Computed values

According to PBEsol, Ge2 La2 Nb1 Ti1 (space group P-4m2) (biaxially strained by +2% in the (001) plane, cell otherwise fixed) has a lowest q = 0 optical phonon frequency ν_opt (minus sign if imaginary) of 74.73 cm-1.
According to PBEsol, C1 N1 Ta1 Zr1 (space group R3m) has a DOS near EF (about ±0.2 eV) of 0.298 states/eV per atom, a Fermi-surface average of vF of 7.640 10⁵ m/s, a direction-averaged ωp of 6.781 eV, an ab-plane unscreened plasma frequency of 7.301 eV, a bare c-axis plasma frequency ωp,c of 5.598 eV and a ρ × λ (directional average) of 9.206 10⁻¹⁶ Ω m².
When N1 Zr1 (Fm-3m) is measured, the formation enthalpy is -355.6 kJ/mol. At the LDA level, N1 Zr1 (space group P-62m) shows a heat of formation of -1.83 eV per atom.
At the r2SCAN+D3(BJ) level, Ag2 Ba1 S2 Se1 Si1 Te1 (space group Cm) (remark: doubtful: it includes the strain energy of another functional's geometry) shows a heat of formation of -0.92 eV per atom.
According to SevenNet-l3i5 (machine-learned potential), anti-ThCr2Si2-type La2BiO2 has an average volume per atom of 23.9 A^3/atom.
At the r2SCAN+rVV10+SOC level, Cu1 Ga1 Hg2 S2 Se2 (space group P1) (remark: doubtful: the gap is so narrow that the bands may be crossed or inverted) shows a calculated band gap of 0.10 eV.
According to LDA, Ag2 In2 S3 Te1 (space group C2) (cell parameters taken from Ag2Ga2TeS3) has a calculated band gap of 0.52 eV.
According to HSE06, Ag2 Mg1 Si2 Y1 (space group P-3m1) (remark: doubtful: it includes the strain energy of another functional's geometry) has a heat of formation of -0.35 eV per atom.
At the r2SCAN level, Mg1 Pb2 Se2 Te1 (space group Immm) shows a heat of formation of -0.79 eV per atom.
According to optB88-vdW, Ca1 Cu1 Ga2 Pd1 (space group I-4m2) has a DOS near EF (about ±0.2 eV) of 0.451 states/eV per atom.
According to PBEsol, Ga2 Mg1 (space group P-62m) has an intrinsic resistivity at 300 K of 16.0 micro-ohm cm.
According to PBEsol, Mg2CdZnO4 (space group I-42m) (+2.4% biaxial strain in the (001) plane, other dimensions held) (remark: doubtful) has a static εr of 8.8.
According to HSEsol, C1 Zn1 Zr2 (space group R-3m) has a DOS near EF (about ±0.2 eV) of 0.283 states/eV per atom and a Fermi-surface average of vF of 5.772 10⁵ m/s.
At the PBEsol level, Ca3 Ga1 Zn2 (space group P4/mmm) (+1% (100) biaxial strain) shows a DOS near EF (about ±0.2 eV) of 0.534 states/eV per atom, a ΔE vs. the undeformed cell of 0.898 meV/atom and a ⟨σ∥⟩ (tension positive) of 0.690 GPa.
According to HSEsol, Cd1 Pb1 Se2 (space group P4/nmm) has an average volume per atom of 25.5 A^3/atom.
At the v2-sregTM level, Au1 Ge1 O5 Ta1 (space group C2/c) shows a hole effective mass mh* harmonically averaged over directions of 3.617 m₀.
As measured, GeO2 (amorphous) has a refractive index of 1.607 (at 589 nm). At the HSE06+BSE level, alpha-cristobalite GeO2 (space group P41212) shows a lowest direct exciton binding energy of 0.854 eV and an index of refraction n at a wavelength of 589 nm accounting for electron-hole attraction of 1.762.
According to PBEsol, Rb2TlI3 (space group Immm) (+1.5% biaxial strain in the (001) plane) has an average volume per atom of 46.6 A^3/atom.
According to r2SCAN, Ba1 Pt3 (space group R-3m) (ε = -4.5% along [11-20], all other strain components zero) (remark: without LO-TO splitting) has a highest optical phonon frequency at Γ of 208 cm-1.
At the LDA level, As1 Be1 Na1 (space group P-6m2) shows a calculated Eg^dir of 1.130 eV.
At the PBEsol level, Ba1 Ni1 Sb1 Sn1 (space group Cmcm) shows a heat of formation of -0.62 eV per atom.
When BiSbSe2Te (alloy, R-3m) at ambient pressure is measured, the band gap is 0.26 eV (5 K, onset of infrared transmittance). At the HSE06+D3(BJ) level, BiSbSe2Te (space group P21/m) (at 1 GPa) shows a calculated band gap of 0.62 eV.
According to HSE06, Ag2 Ba1 Ca1 F2 Te2 (space group P4mm) has a calculated band gap of 2.20 eV.
At the LAK level, Lu1 Nb2 O8 Y1 (space group I-4) (remark: doubtful: it includes the strain energy of another functional's geometry) shows a heat of formation of -3.56 eV per atom.